Calculated properties

| Compound | Space group | Case | Method | Result | measured |
|---|---|---|---|---|---|
| SnGe2O6 | C222 | - | PBE | theoretical VBM–CBM gap 2.6 eV | - |
| hcp Pt | P63/mmc | - | CHGNet 0.3.0 (machine-learned potential) | cell volume per atom 16 A^3/atom | Pt (Fm-3m): volume 15.09 Å³/atom (diffraction) |
| W4S5Se3 | Pm | Pm order with 40% unlike pairs | r2SCAN0 | theoretical VBM–CBM gap 2.1 eV | - |
| monoclinic SnPtS4 | P2/m, no. 10 | - | PBE0@PBE | theoretical VBM–CBM gap 1.9 eV | - |
| cubic LaAlO3 | - | -3% axial strain in the [110] direction | GW (G0W0@PBE) | theoretical VBM–CBM gap 4.5 eV | unstrained LaAlO3 (amorphous): band gap 5.6 eV |
| ordered GaTe0.5Se0.25S0.25 | - | freestanding sheet | PBEsol | theoretical VBM–CBM gap 1.5 eV | - |
| hexagonal GdAuIn | P-62m, no. 189 | under +4.5% shear between [11-20] and [0001] | PBEsol | magnetic moment 2.4 μB/atom | - |
| monoclinic NbW2Mo | P2/m, no. 10 | biaxially strained by -1% in the (001) plane | PBE | electronic density of states near the Fermi level (within about 0.2 eV) 0.422 states/eV per atom; avg. Fermi velocity vF 7.583 10⁵ m/s; elastic strain energy 4.368 meV/atom; average in-plane stress (tensile positive) -4.386 GPa | - |